compound, symmetry, case, observed, method, theoretical band gap E_g [eV]
SnGeSi2O8, Imm2, -, -, optB88-vdW, 2.19
ordered TaS0.5Se1.5, R3m, ε_biax = -1.5% in the (0001) plane, -, PBE+D3(BJ), 0.00
Ba2Hf2N3F3, P-4m2, -, -, HSE06@PBE, 3.56
La2Ag4PbGa intermetallic, R-3m, -, -, r2SCAN+rVV10, 0.00
ordered Nb0.75Ta0.25N, Pm-3m, -, -, revPBE, 0.00
NiCu2Sn, Pmmn, -, -, GGA-PBEsol, 0.00
calcium barium titanium oxide (CaBaTi2O6), P4/mmm, in the CaPbTi2O6 lattice, -, GGA-PBE, 1.82
TaNbP2, Cm, +0.8% biaxial strain in the (010) plane, -, DFT-LDA, 0.00
aluminum bromide (AlBr3), -, nanosheet, -, HSEsol, 5.25
Sc2InAlO6, R3, R3 order with 100% unlike pairs, -, DFT-LDA, 3.95
Bi2O2Se, I4/mmm, 4.5 GPa, -, GW (G₀W₀@PBE), 1.11
barium lead titanium oxide (Ba4PbTi5O15), P4/mmm, "(001) plane strained biaxially by +2.25%, remaining dimensions unchanged", -, GGA-PBE, 1.68
cubic perovskite PbSnO3, Pm-3m, relaxed from Pmmm, "PbSnO3 (Fd-3m): band gap = 2.8 eV (powder, UV-vis diffuse reflectance)", HSE, 2.69
β-Sn3N4, P63/m, -, "Sn3N4 (Fd-3m): band gap = 1.6 eV (powder, soft X-ray absorption and emission spectroscopy)", HSE, 1.38
titanium molybdenum tungsten telluride (TiMo2WTe8), Pmm2, ε_biax = +1.5% in the (010) plane, -, GGA-PBE, 0.00
CaMnBi2 intermetallic, P4/nmm, ε_biax = +2.4% in the (100) plane, "unstrained CaMnBi2 (P4/nmm): band gap = 0 eV (a metal, no gap)", GGA-PBEsol, 0.00
WC-type CrC, P-6m2, "(0001) plane strained biaxially by -3%, remaining dimensions unchanged", -, GGA-PBEsol, 0.00
Cd4HgS5, I-4m2, -, -, PBEsol0, 2.04
ordered W0.75Mo0.25Se2, Pmm2, ε_biax = +0.75% in the (010) plane, -, vdW-DF-cx, 0.77
Zn2SnGeO6, C2/m, "+2% uniaxial strain along [001], other dimensions held", -, GGA-PBE, 1.42
cesium thallium bismuth iodide (Cs2TlBiI6), Fm-3m, -, -, HSE06@PBE, 1.78
CaF2, Fm-3m, -, band gap = 11.8 eV, GGA-PBE, 7.10
ordered Sn0.5Si0.5O2, Cmmm, ε_biax = +0.8% in the (100) plane, -, GGA-PBE, 1.65
Si3C5, -, "nanosheet, under an in-plane biaxial strain of +0.8%", -, HSE06@PBE, 1.68